According to MACE-MPA-0 (machine-learned potential), niggliite (PtSn) (-2% uniaxial strain along [11-20]) has a volume of 20.8 Å³ per atom. In the lab, unstrained PtSn (P63/mmc) shows a volume of 19.81 Å³/atom (diffraction).